Task: estimate the r2SCAN meta-GGA result for Dy₄MgSb₅ [I4/m, no. 87].
Answer: E_form -1.11 eV/atom

Q: What does r2SCAN meta-GGA give for Tl3VO4 [Imm2]?
A: The V/N is 19.7 Å³ per atom.

Q: What does r2SCAN meta-GGA give for gallium orthotantalate [P2₁2₁2, no. 18]?
A: The density is 8.11 g/cm3, the signed distance to the hull of all other phases (positive above) is 49 meV/atom and the cohesive energy is 6.33 eV/atom.

Task: estimate the r2SCAN meta-GGA result for pyr-ferric fluoride.
Answer: V/N 17.3 Å³ per atom
In experiments on FeF3 (Fd-3m), the volume is 17.20 Å³/atom (diffraction).

Task: estimate the r2SCAN meta-GGA result for BaGa2Ge2 [Cmcm].
Answer: net magnetic moment μ 0.00 Bohr magnetons per atom

Task: estimate the DFT (PBE) result for MgP2O6 [I-42m].
Answer: V/N 20.2 Å³ per atom

Task: estimate the DFT (PBE) result for LaRu₃C [Pm3̄m, no. 221].
Answer: V/N 15.1 Å³ per atom

Q: What does DFT (PBE) give for diiron silicide [P3̄m1, no. 164]?
A: The net magnetic moment μ is 0.00 Bohr magnetons per atom.

Task: estimate the DFT (PBE) result for TlAg₃S₂ [P3̄m1, no. 164].
Answer: E_form -0.14 eV/atom
When TlAg3S2 (phase not stated) is measured, the formation enthalpy is -128.4 kJ/mol (298 K, EMF).

Q: What does HSEsol give for FrKAu₂Cl₆ [I4̄m2, no. 119]?
A: The calculated smallest direct gap is 1.50 eV, the calculated E_g (with SOC) is 1.42 eV, the density is 4.89 g/cm3 and the signed distance to the hull of all other phases (positive above) is 21 meV/atom.

Q: What does HSE06 hybrid DFT give for BeSiO₃ [Ama2, no. 40]?
A: The V/N is 12.2 Å³ per atom.

Task: estimate the r2SCAN+rVV10 result for BaCdOS [P6₃mc, no. 186].
Answer: E_form -1.92 eV/atom

Task: estimate the r2SCAN meta-GGA result for OsIrB₂ [P6̄m2, no. 187].
Answer: net magnetic moment μ 0.00 Bohr magnetons per atom

Q: What does r2SCAN meta-GGA give for silver monobromide [P6₃/mmc, no. 194]?
A: The E_form is -0.42 eV/atom.
As measured, AgBr (Fm-3m) has a formation enthalpy of -100.37 kJ/mol (298 K).

Task: estimate the r2SCAN meta-GGA result for Zr₆CoTl₂ [P6̄2m, no. 189].
Answer: site magnetic moment (max.) 0.14 Bohr magnetons, saturation magnetic polarisation J_s 0.09 T, magnitude of the spin polarization at the Fermi level 1 % and FM stabilisation energy against the most favourable competing order 7 meV per magnetic atom

Task: estimate the r2SCAN meta-GGA result for NaF₃ [C2/m, no. 12].
Answer: E_form -1.47 eV/atom

Task: estimate the r2SCAN meta-GGA result for RbEuAs2O7 [R3].
Answer: E_form -1.97 eV/atom

Q: What does r2SCAN meta-GGA give for NaCdAs [Pnma, no. 62]?
A: The density is 5.14 g/cm3, the signed distance to the hull of all other phases (positive above) is -99 meV/atom and the cohesive energy is 2.18 eV/atom.

Q: What does r2SCAN meta-GGA give for YRu₂P₂ [I4/mmm, no. 139]?
A: The density is 7.54 g/cm3, the signed distance to the hull of all other phases (positive above) is -26 meV/atom, the cohesive energy is 5.83 eV/atom and the DOS at the Fermi level is 0.38 per eV per atom.

Q: What does HSE06 hybrid DFT give for Rb2AuBi [Cmcm]?
A: The calculated smallest direct gap is 1.47 eV.

Task: estimate the r2SCAN+D3 result for spinel ZnSc₂S₄.
Answer: net magnetic moment μ 0.00 Bohr magnetons per atom

Task: estimate the RPBE result for NaVSiO5 [C2/c] (compare: mixture).
Answer: RPBE equilibrium volume 11.39 Å³ per atom and RPBE enthalpy of formation ΔH_f at 0 K -2.207 eV/atom

Q: What does r2SCAN meta-GGA give for antiperovskite CoNi₃N?
A: The density is 8.09 g/cm3, the signed distance to the hull of all other phases (positive above) is 95 meV/atom, the cohesive energy is 4.61 eV/atom and the DOS at the Fermi level is 0.97 per eV per atom.

Q: What does r2SCAN+rVV10 give for Bi2O3 [P-3m1]?
A: The V/N is 15.1 Å³ per atom.
Experiment gives Bi2O3 (P-421c) a volume of 16.88 Å³/atom (diffraction).